[DFT (PBEsol)] spinel magnesium orthogermanate: CBM effective mass = 0.33 m0
[PET-MAD-S 1.6 (machine-learned potential)] Mg5Ag6Pb [No. 71]: volume per atom = 18.9 Å³/atom
[DFT (r2SCAN)] Co4IrNiAl6 [P4mm] (remark: doubtful): formation energy from the elements = -0.65 eV atom⁻¹
[PBEsol+DMFT] Fe3GaAl2 [P4/mmm]: calculated E_g = 0.00 eV
[MACE-MPA-0 (machine-learned potential)] CdHg3Zn4Se8 [No. 156], (10-10)-plane biaxial strain: -0.8%: strain energy per atom = 0.802 meV atom⁻¹, average in-plane normal stress (+ tensile, − compressive) = -0.594 GPa
[WC] Ni12AlAs3 [No. 123]: density of electronic states g(E) within roughly 0.4 eV on either side of the Fermi level = 0.778 states/eV per atom
[rev-vdW-DF2] TiNbSn2S8 [No. 10]: density of electronic states g(E) within roughly 0.4 eV on either side of the Fermi level = 0.319 states/eV per atom
[DFT (PBEsol)] La2InTe [P2/m]: density of electronic states g(E) within roughly 0.4 eV on either side of the Fermi level = 0.748 states/eV per atom, relative energy E_rel (reference: R-3m ordering) = -6.278 meV atom⁻¹
[EAM (force field)] L10 FeNi [P4/mmm]: volume per atom = 10.3 Å³/atom; vs expt.: volume 11.49 Å³/atom (diffraction)
[PBEsol+DMFT] Ca2TaTiO6 [No. 146]: largest lasting magnetic moment of any d shell in the paramagnetic regime = 0.408 Bohr magnetons, max. instantaneous d moment = 1.318 Bohr magnetons, mass enhancement m*/m = 1.649
[DFT (PBEsol)] NbCoNiAl [No. 216] (remark: without LO-TO splitting): highest-frequency Γ mode without LO–TO splitting = 314 cm-1
[hybrid DFT (HSE06)] Ge2Si5C [No. 156], pressurized to 6 GPa: calculated E_g = 0.00 eV
[HSE12s] InGaS3 [No. 169], under uniaxial strain of -3% in the [0001] direction: calculated minimum vertical band gap = 3.390 eV; vs expt.: unstrained InGaS3 (P61): band gap 2.73 eV (imaging spectroscopic ellipsometry)
[PET-OMat-S (machine-learned potential)] TiCrNi6 [Pmm2]: K_0 = 194 GPa
[PET-OMat-S (machine-learned potential)] RhCoNi2Al4 [Amm2]: K_0 = 166 GPa
[PBEsol+SOC] CeIrAl4Sn2 [No. 123]: calculated E_g = 0.00 eV
[SevenNet-l3i5 (machine-learned potential)] MoPt2 [No. 71], (010)-plane biaxial strain: +2%: strain energy per atom = 7.762 meV atom⁻¹, average in-plane normal stress (+ tensile, − compressive) = 3.793 GPa
[PBEsol+DMFT] Ba3Nb2TiO9 [No. 164]: largest lasting magnetic moment of any d shell in the paramagnetic regime = 0.188 Bohr magnetons, max. instantaneous d moment = 1.457 Bohr magnetons, mass enhancement m*/m = 1.243
[MS1] ZrO2 [P42/nmc], +2.25% shear strain between [001] and [110]: CBM effective mass = 0.84 m0
[optB88-vdW] Sn2C3 [Imma] (remark: doubtful: the k-mesh, or the interpolation on it, may be too coarse): density of electronic states g(E) within roughly 0.2 eV on either side of the Fermi level = 0.337 states/eV per atom
[DFT (r2SCAN)] Au3CuInBi [No. 156] (remark: doubtful: it includes the strain energy of another functional's geometry): formation energy from the elements = -0.02 eV atom⁻¹
[hybrid DFT (HSE06)] TaTiNb5Pd [No. 71] (remark: doubtful: it includes the strain energy of another functional's geometry): formation energy from the elements = -0.04 eV atom⁻¹
[PET-OMat-S (machine-learned potential)] V2Cu [P-3m1]: volume per atom = 13.0 Å³/atom
[DFT (r2SCAN)] Sn3SeTe2 [P-3m1]: cell parameter a = 4.424 Å, unit-cell edge length c = 21.62 Å, ρ = 6.255 g/cm³, average nearest-neighbor distance ⟨d_NN⟩ = 3.113 Å